First-principles data

PdPt3GeSi [Pmma] / PBEsol (remark: doubtful: it includes the strain energy of another functional's geometry) / E_form -0.40 eV per atom
TiW2 [Cmmm], (001) in-plane biaxial strain of +1.5% / EAM (force field) / mean atomic volume 16.8 Å³/atom
NiCuAl2 [P4/mmm], (001) in-plane biaxial strain of +2.4% / PBEsol / mean atomic volume 12.4 Å³/atom
zinc-blende ZnTe / GW (G₀W₀@PBE) / calculated direct band gap 1.962 eV [lab value: band gap 2.2 eV (sphalerite)]
PbSnSSe [Pmm2], +3% shear deformation between [010] and [100] / PBE / energy relative to the unstrained structure 1.280 meV atom⁻¹ / shear stress τ 0.485 GPa
CaC2-type LaC2 / r2SCAN (remark: without LO-TO splitting) / highest phonon wavenumber at q = 0 (without LO–TO splitting) 1685 1/cm
Sn2S3Se [Imm2], +0.75% biaxial strain in the (001) plane / r2SCAN / cell length a 7.481 Å / unit cell dimension b 7.582 Å / c 10.47 Å / calculated density 4.613 g cm⁻³ / average distance from each atom to its closest neighbor 2.597 Å / shortest center-to-vertex distance in the Sn coordination polyhedron 2.570 Å
Fe2O3 [R-3c], (0001) in-plane biaxial strain of -3% / PBEsol / density of electronic states g(E) within roughly 0.2 eV on either side of the Fermi level 0.760 states/eV per atom / spin polarization around the Fermi energy -97.84 % / largest single-site spin moment (m_max) 0.936 μ_B / mean biaxial stress (tension positive) -10.35 GPa [lab value: unstrained Fe2O3 (α, corundum, R-3c): ordered moment 5 μB (for Fe)]
Fe2Co3Ga [P4/mmm], +3% biaxial strain in the (100) plane / PBE / net spin moment 1.60 μB per atom
FePt3 [P4/mmm], at p = 6 GPa / SevenNet-0 (machine-learned potential) / mean atomic volume 14.3 Å³/atom [lab value: FePt3 (Pm-3m) at ambient pressure: volume 14.42 Å³/atom (diffraction)]
Rb3K3Au2O2 [P-4m2], +2.4% uniaxial strain along [110], other dimensions held / PBE / energy relative to the unstrained structure 1.474 meV atom⁻¹ / uniaxial normal stress (compression negative) 0.676 GPa
ordered In0.5Al0.5P0.5Sb0.5 [Pmm2] / LDA / E_form -0.23 eV per atom